Calculated properties

A 2D sheet of Pt4Tl2Bi3I3 (platinum thallium bismuth iodide) (space group Cm) (number of layers: 2) was studied in PBE+D3(BJ) (remark: doubtful), where its ionization energy equals 4.45 eV.
Within PW91, a (100)-cut slab of intermetallic LiAl3 (~10 Å thick, outermost Al replaced by In) is found to have a density of states within about 0.2 eV of the Fermi level of 0.366 states/eV per atom.
Within CHGNet 0.3.0 (machine-learned potential), NaLaO2 (space group I41/amd) is found to have a volume of 16.6 Å³ per atom.
Within TPSS, Sr2CuWO6 (space group I4/m) is found to have a magnetic moment of 0.10 μB per atom.
A neutral V_Li center (13-fold site) in Li15Si4 (lithium silicide) (space group I-43d) (38-atom simulation cell) was studied in DFT-PBEsol, where its mean outward shift of the defect site's first shell of neighbours equals -0.049 Å and its largest shift of a host atom equals 0.408 Å.
Within PBE+D3(BJ), a 2D sheet of ordered As2S1.5Se1.5 (space group Cm) (number of layers: 2) is found to have a cleavage energy of 0.50 J/m².
In the lab, unstrained RbH (Fm-3m) shows an optical gap of 4.91 eV (at an unstated temperature, by optical transmission). RbH (rubidium hydride) (space group I4/mmm) (-2% biaxial strain in the (001) plane) was studied in RPBE, where its theoretical widest gap near the Fermi level equals 3.130 eV and its theoretical gap between filled and empty levels equals 3.130 eV.
Within DFT-PBEsol, In2SbAs (space group P-4m2) (remark: doubtful: the k-mesh, or the interpolation on it, may be too coarse) is found to have a shear modulus (Hill average) of 18.60 GPa, a Young's modulus (Hill average) of 49.48 GPa, a Poisson's ratio (Hill average) of 0.330, a longitudinal speed of sound in a polycrystal of 3.606 km/s, a transverse speed of sound in a polycrystal of 1.816 km/s and an elastic Debye temperature of 192.2 K.